Calculated properties

Q: What does PBEsol give for tetragonal Pt5Cu (space group P4/mmm, no. 123)?
A: The bulk resistivity × MFP, c direction is 6.894 10⁻¹⁶ Ω m².

Q: What does HSE06 give for NbNi5 (space group F-43m) (at 6 GPa) (remark: without LO-TO splitting)?
A: The highest phonon wavenumber at q = 0 (without LO–TO splitting) is 472 cm^-1.

Task: estimate the HSE06 result for tetragonal CaMgSe2 (space group P4/mmm, no. 123).
Answer: calculated energy band gap 2.13 eV

Task: estimate the r²SCAN+SOC result for tetragonal Ba2YO4 (space group I4/mmm, no. 139).
Answer: density of states within about 0.2 eV of the Fermi energy 1.269 states/eV per atom

Task: estimate the r²SCAN+rVV10 result for HgGeS (space group P3m1) (+2.4% biaxial strain in the (0001) plane).
Answer: lowest optical phonon frequency at Γ (imaginary shown as negative) 26.11 cm^-1

Q: What does LDA give for rhombohedral BaIrF6 (space group R-3m, no. 166) (+0.75% isotropic strain within the (11-20) plane)?
A: The density of states within about 0.2 eV of the Fermi energy is 0.963 states/eV per atom, the spin polarization P close to the Fermi level is -92.29 % and the maximum atom-resolved spin moment is 0.677 Bohr magnetons.

Q: What does r2SCAN give for Ba4As2HBr (space group R-3m)?
A: The calculated smallest direct gap is 1.543 eV.

Q: What does r²SCAN+D3(BJ)-ATM give for orthorhombic ScTaN2O (space group Pmc21, no. 26) (lattice parameters set to YTaN2O values)?
A: The ε∞ (isotropic average) is 7.879 and the directionally averaged long-wavelength refractive index is 2.807.

Task: estimate the LDA result for Pd (uniaxially strained by +3.6% along [110]).
Answer: volume per atom 14.2 Å³/atom
In the lab, unstrained Pd (Fm-3m) shows a volume of 14.75 Å³/atom (diffraction).

Task: estimate the HSE06 result for orthorhombic CdZn4Se4Te (space group Imm2, no. 44).
Answer: ΔHf -0.78 eV per atom

Q: What does PBEsol give for Zr3TiC (space group Pm-3m)?
A: The volume per atom is 18.4 Å³/atom.

Q: What does PET-OMat-S (machine-learned potential) give for trigonal Li2ZrP2 (space group P-3m1, no. 164)?
A: The isotropic shear modulus μ (Hill approximation) is 45.89 GPa, the VRH Young's modulus is 111.9 GPa, the elastic stiffness coefficient c11 is 139.2 GPa, the elastic stiffness coefficient c12 is 36.86 GPa, the elastic stiffness coefficient c13 is 38.37 GPa and the elastic stiffness coefficient c33 is 98.78 GPa.

Task: estimate the r2SCAN result for WC-type NbN (+3.6% [11-20]/[0001] shear strain).
Answer: average nearest-neighbor distance 2.197 Å, distance from nitrogen to the closest atom in its first coordination shell 2.197 Å and longest N bond length in the first coordination shell 2.266 Å

Task: estimate the r2SCAN result for tetragonal BaZnGa3 (space group I-4m2, no. 119).
Answer: density ρ 6.207 g/cm^3, average nearest-neighbor distance 2.808 Å, a 4.503 Å, cell length c 10.87 Å and mean Zn-site bond distance (CN = 4) 2.648 Å

Q: What does LDA (VWN) give for rhombohedral Ba2NiLi (space group R3m, no. 160)?
A: The density of states within about 0.2 eV of the Fermi energy is 1.016 states/eV per atom and the avg. Fermi velocity vF is 2.483 10⁵ m/s.

Q: What does r2SCAN give for orthorhombic TlCu2Bi (space group Pmmn, no. 59)?
A: The lowest optical phonon frequency at Γ (imaginary shown as negative) is 37.88 cm^-1.

Task: estimate the PBEsol result for monoclinic SrZn2Cl2F4 (space group Cm, no. 8).
Answer: ω_max(Γ) of the simulation cell 417.2 cm^-1

Q: What does r2SCAN give for monoclinic SrCa4CdTe6 (space group C2/m, no. 12)?
A: The harmonic average of the effective mass of holes over crystal directions is 0.390 m_0.

Task: estimate the PBEsol result for monoclinic Gd2Si2O7 (space group C2/m, no. 12) (-0.75% isotropic strain within the (100) plane).
Answer: maximum atom-resolved spin moment 6.859 Bohr magnetons, energy relative to the unstrained structure 0.786 meV per atom and average of the two in-plane principal stresses (tension taken as positive) -1.260 GPa

Task: estimate the r2SCAN result for rhombohedral B5As2P3 (space group R3m, no. 160).
Answer: volume per atom 12.5 Å³/atom

Task: estimate the HSE06 result for monoclinic K2NaAu3C6 (space group C2/m, no. 12).
Answer: calculated energy band gap 2.57 eV

Task: estimate the PET-OMAD-S (machine-learned potential) result for HfNb5Au2 (space group P-4m2).
Answer: isotropic shear modulus μ (Hill approximation) 61.24 GPa, VRH Young's modulus 163.9 GPa, ω_max(Γ) of the simulation cell 237.6 cm^-1, excess enthalpy over a mechanical mixture of Pm-3n Nb3Au and Pm-3n Hf3Au -6.871 meV per atom, ν (Hill average) 0.338 and polycrystalline longitudinal sound velocity 4.538 km/s

Task: estimate the PBEsol+DMFT result for γ′-Co4N.
Answer: largest local d moment surviving at long times in the paramagnet 1.726 Bohr magnetons and maximum short-time (τ = 0) d-shell moment 1.915 Bohr magnetons

Q: What does r2SCAN give for hexagonal LaScO3 (space group P-6m2, no. 187)?
A: The volume per atom is 18.6 Å³/atom.
Measurements on LaScO3 (Pnma) find a volume of 13.31 Å³/atom (diffraction).